DFT results

Compound  Symmetry  System  Functional  Remark  Calculated bandgap energy [eV]  expt.
Ge₂STeSe₂  Cm, #8  -  DFT (LDA)  -  0.55  -
TaAlO₄  C2/c, #15  -  DD-RSH-CAM  -  6.20  -
LaTeSe₂O  P4/nmm, #129  -  DFT-PBEsol  -  0.00  -
Tl₃Sr₂BaS₃Cl₃  Cm, #8  -  DFT-PBEsol  -  2.55  -
SnKSe₂S  P1̄, #2  -  DFT (r2SCAN)  -  1.40  -
Ga₄PBi₃  R3m, #160  -  hybrid DFT (HSE06)  -  0.00  -
AgZr₄Mg  P4/mmm, #123  on the lattice of MgZr4Cu  hybrid DFT (HSE06)  -  0.00  -
SnTiS₂Te₂  C2, #5  on the lattice of WSnS2Te2  hybrid DFT (HSE06)  -  1.05  -
SnZn₂Ge₂O₈  C2/m, #12  -  N12-SX  -  3.91  -
rock-salt AlN  -  -  hybrid DFT (HSE06)  -  6.12  AlN (2H, P63mc): band gap 6.2 eV (direct)
Ga₂Cs₂As₂O  C2/m, #12  +4.5% shear strain between [100] and [010]  hybrid DFT (HSE06)  -  1.62  -
CdAg₂GeS₄  I4̄, #82  +1.5% biaxial strain in the (001) plane  hybrid DFT (HSE06)  -  1.96  unstrained CdAg2GeS4 (Pna21): optical gap 2.32 eV (at an unstated temperature, by diffuse reflectance spectroscopy)
FeSc₅Se₆  P3̄1m, #162  -  PBEsol+SOC  not the ground state  0.00  -
AlInP₂  Pmm2, #25  -  hybrid DFT (HSE06)  -  2.19  Al0.5In0.5P (alloy, F-43m): smallest direct gap 2.61 eV (film, 6e+17 carriers per cm³, p-type cladding layer in laser structure, photoreflectance)
NiAs-type CuSn  -  +1% biaxial strain in the (0001) plane  HISS  -  0.00  -
Al₂InP₃  P3m1, #156  at 1 GPa  hybrid DFT (HSE06)  -  1.93  -